{"compound": "MgCdZnO3", "space_group": "P3m1, no. 156", "system": "-1.5% (0001) biaxial strain, out-of-plane dimension fixed", "method": "DFT-PBEsol", "computed band gap [eV]": 0.5}
{"compound": "YScAs2", "space_group": "R-3m", "system": "on the lattice of YScSb2", "method": "DFT-HSE06", "computed band gap [eV]": 0.0}
{"compound": "AgAlS2", "space_group": "R-3m, no. 166", "method": "DFT-HSE06", "computed band gap [eV]": 2.7, "experiment": "AgAlS2 (I-42d): band gap 3.13 eV (single crystal, room-temperature gap)"}
{"compound": "ordered Mo0.375W0.625", "space_group": "Pmm2, no. 25", "system": "constrained to the Nb3W5 lattice", "method": "DFT-HSE06", "computed band gap [eV]": 0.0}
{"compound": "M-YTaO4", "space_group": "C2/c", "method": "DFT-r2SCAN", "computed band gap [eV]": 4.7, "experiment": "optical gap 5.0 eV (single crystal, absorption edge from Tauc plots of polarized transmittance)"}
{"compound": "BaAu2SiTe3Se", "space_group": "P1, no. 1", "system": "under uniaxial strain of +0.8% in the [100] direction", "method": "DFT-PBEsol", "computed band gap [eV]": 0.2}
{"compound": "ZnS", "space_group": "P3m1, no. 156", "method": "DFT-HSE06", "computed band gap [eV]": 3.3, "experiment": "ZnS (sphalerite, F-43m): band gap 3.6 eV"}
{"compound": "ordered Na0.5Li1.5SrS2", "space_group": "Cm, no. 8", "method": "HISS+SOC", "computed band gap [eV]": 4.7}
{"compound": "Cd2Sc3InO8", "space_group": "R-3m, no. 166", "system": "-1.2% biaxial strain parallel to (0001)", "method": "revM11", "computed band gap [eV]": 9.6}
{"compound": "wurtzite BeSe", "system": "+3% (11-20) biaxial strain, out-of-plane dimension fixed", "method": "DFT-HSE06", "computed band gap [eV]": 4.1, "experiment": "unstrained BeSe (adamantine, F-43m): band gap 4.3 eV (300 K)"}
{"compound": "Ta5Pd2", "space_group": "I4/mmm", "system": "+0.8% biaxial strain in the (001) plane", "method": "PBEsol+DMFT", "computed band gap [eV]": 0.0}
{"compound": "TiS3", "space_group": "Cmcm, no. 63", "system": "-1.5% biaxial strain parallel to (010)", "method": "GFN1-xTB (tight binding)", "remark": "doubtful: it relaxed to a cell whose proportions differ from the given one's by over 8%", "computed band gap [eV]": 0.4, "experiment": "unstrained TiS3 (P21/m): band gap 1.07 eV (optical absorption)"}
{"compound": "chalcopyrite AgGaSe2", "method": "DFT-PBEsol", "computed band gap [eV]": 0.2, "experiment": "band gap 1.83 eV (chalcopyrite, 300 K)"}
{"compound": "Mn3ZnS2Te2", "space_group": "Pm, no. 6", "system": "shear strain of +1.2% between the [001] and [010] directions", "method": "PBEsol+DMFT", "computed band gap [eV]": 1.8}
{"compound": "isokite (CaMgPO4F)", "method": "TM", "computed band gap [eV]": 5.8}
{"compound": "MnGa4", "space_group": "Im-3m, no. 229", "system": "+1% biaxial strain parallel to (001)", "method": "r²SCAN+rVV10", "computed band gap [eV]": 0.0, "experiment": "unstrained MnGa4 (Im-3m): band gap 0 eV (a metal, no gap)"}